## ScAgZn2 (space group F-43m)
PET-OMat-S (machine-learned potential) results
remark: without LO-TO splitting
top zone-centre optical mode: 225 1/cm

## 1T-TiSe2 (space group P-3m1)
HISS results
D(E) averaged from about 0.4 eV below to about 0.4 eV above E_F: 0.081 states/eV per atom

## In3GaNAs3(010) slab (space group Cm), t_film = 6.0 Å
HSE06 hybrid DFT results
remark: doubtful: it includes the strain energy of another functional's geometry
surface energy γ: 0.52 J/m²

## Li5NBr2 (space group Immm), (010) surface, 6.0 Å film
r2SCAN meta-GGA results
remark: doubtful: it includes the strain energy of another functional's geometry
surface energy γ: 0.37 J/m²

## ZrPt3Al2 (space group P6_3/mmc), Si at the Al position (Si_{Al}), 1/12 substitution
r2SCAN+rVV10 results
substitution energy E_sub: 0.92 eV

## Sc2BiS(11-20) slab (space group R-3m), t_film = 7.6 Å
MACE-MPA-0 (machine-learned potential) results
surface energy γ: 0.78 J/m²

## RhCo4Al5(101) slab (space group P4/mmm), t_film = 11.2 Å
GGA-PBEsol results
E_vac − E_F: 4.15 eV

## Pd6CoAl2 (space group Fmmm)
PET-OMat-S (machine-learned potential) results
E_f: -0.52 eV per atom

## TiMnRuAl(110) slab (space group F-43m), t_film = 8.4 Å
GGA-PBEsol results
D(E) averaged from about 0.2 eV below to about 0.2 eV above E_F: 0.903 states/eV per atom
spin polarisation in the vicinity of the Fermi level: -38.67 %
maximum local spin moment: 3.279 Bohr magnetons

## BaTiO3 (space group C222_1)
AM05 results
remark: doubtful: it includes the strain energy of another functional's geometry
E_f: -3.24 eV per atom
experiment: BaTiO3 (P4mm): formation enthalpy -1660 kJ/mol, or -3.441 eV/atom (298 K, Barin's thermochemical tables)

## Al2Te3 (space group Cc), Hg at the Al position (Hg_{Al}) (site 2 of 2), 1/24 substitution
HSE06 hybrid DFT results
theoretical maximum gap around the Fermi energy: 2.097 eV
theoretical HOMO-LUMO gap: 0.000 eV
experiment: undoped Al2Te3 (phase not stated): band gap 2.5 eV

## AcGaF6 (space group R-3m)
HSE06 hybrid DFT results
lattice parameter a: 7.161 angstrom
unit cell dimension c: 6.961 angstrom
crystallographic density D_x: 6.620 g cm⁻³
mean nearest-neighbour distance: 1.983 angstrom
min. internuclear distance: 1.886 angstrom

## KNa2VO4 (space group I-42m)
GGA-PBEsol results
modulus of rigidity (Hill average): 18.20 GPa
polycrystalline Young's modulus (Hill): 47.81 GPa
single-crystal elastic constant C11: 101.5 GPa
single-crystal elastic constant C12: 21.64 GPa
single-crystal elastic constant C13: 33.99 GPa

## LaYO3 (space group P-6m2), neutral O vacancy (V_{O}), 30-atom supercell
vdW-DF2 results
remark: doubtful: the moment doesn't fit the electron count, so bands are partly filled on this k-mesh
M_tot per cell: 0.585 Bohr magnetons
maximum local spin moment: 0.160 Bohr magnetons

## Ta4W3Ir (space group Pmmm), Zr at the Ta position (Zr_{Ta}) (next to 2 Ir and 6 W), 1/16 substitution
GGA-PBEsol results
substitution energy E_sub: 0.32 eV

## PtSnMoS6 (space group P312), sheet, 3 layers
HSE06 hybrid DFT results
remark: doubtful: the cells may differ in a second way, such as a distortion that only some of them made, so their differences needn't come from the stated change
E_vac − E_VBM: 5.94 eV

## Sc2AuAl3 (space group R-3m)
GGA-PBEsol results
D(E) averaged from about 0.4 eV below to about 0.4 eV above E_F: 0.719 states/eV per atom

## Mg2Y2Pd8SnPb3 (space group Cm)
r2SCAN meta-GGA results
D(E) averaged from about 0.4 eV below to about 0.4 eV above E_F: 0.401 states/eV per atom
enthalpy of mixing ΔH_mix from the R-3m end members MgYPd4Sn2 and MgYPd4Pb2: -3.291 meV/atom

## YHf4Ru5 (space group P4/mmm)
r2SCAN meta-GGA results
E_f: -0.77 eV per atom

## InBiTe2 (space group R-3m), (11-20) surface, 9.0 Å film
HSE06 hybrid DFT results
remark: doubtful: it includes the strain energy of another functional's geometry
surface energy γ: 0.24 J/m²

## Ca2InBiN (space group P4/mmm), neutral N vacancy (V_{N}), 30-atom supercell
r2SCAN meta-GGA results
average outward displacement of the defect's nearest neighbors: 0.059 angstrom
greatest distance moved by any host atom: 0.220 angstrom

## CdZn2Se3 (space group P3m1), Cu at the Zn position (Cu_{Zn}) (site 1 of 2), 1/8 substitution
r2SCAN meta-GGA results
substitution energy E_sub: 1.75 eV

## AgCo3IrAl3 (space group P4mm)
PBEsol+DMFT results
largest long-lived d-shell local moment in the paramagnetic state: 1.133 Bohr magnetons
maximum instantaneous local moment of a d shell: 1.695 Bohr magnetons
QP mass enhancement: 2.726

## Y3Sc2GaN6 (space group Cm)
r2SCAN meta-GGA results
lattice parameter a: 14.50 angstrom
cell length b: 3.339 angstrom
unit cell dimension c: 6.741 angstrom

## α-Sb2Te3, Nb at the Sb position (Nb_{Sb}), 1/14 substitution
TM results
M_tot per cell: 1.999 Bohr magnetons
maximum local spin moment: 1.260 Bohr magnetons

## AuSn4Sb2 (space group C2/m), (100) surface, 11.9 Å film
vdW-DF results
remark: doubtful: it includes the strain energy of another functional's geometry
surface energy γ: 0.37 J/m²

## HfTi2Se6 (space group P-31m)
r2SCAN+rVV10 results
D(E) averaged from about 0.2 eV below to about 0.2 eV above E_F: 0.129 states/eV per atom

## InAl2Se3 (space group C2/m)
PET-OMAD-S+D3(BJ) (machine-learned potential) results
incompressibility: 32 GPa

## Cu2Co2Cl6IBr (space group P1)
MACE-MPA-0 (machine-learned potential) results
modulus of rigidity (Hill average): 3.58 GPa
polycrystalline Young's modulus (Hill): 8.83 GPa
largest normal-mode wavenumber at the simulation cell's Brillouin-zone center: 300.8 1/cm
enthalpy of mixing ΔH_mix from the P1 end members CuCoCl3I and CuCoCl3Br: 1.124 meV/atom
VRH Poisson's ratio: 0.232
isotropic aggregate V_P: 1.853 km/s

## HfGaAl (space group P4/nmm), (100) surface, 7.7 Å film
r2SCAN meta-GGA results
mean nearest-neighbour distance: 2.678 angstrom
vertical distance between the film's topmost and bottommost nuclei: 6.216 angstrom
min. internuclear distance: 2.642 angstrom

## Ca2Pt4Zn3Sn (space group P-4m2)
r2SCAN+SOC results
D(E) averaged from about 0.4 eV below to about 0.4 eV above E_F: 0.343 states/eV per atom

## Pt3Ag5 (space group R-3m), Cd at the Ag position (Cd_{Ag}) (site 1 of 3), 1/20 substitution
GGA-PBEsol results
D(E) averaged from about 0.4 eV below to about 0.4 eV above E_F: 0.415 states/eV per atom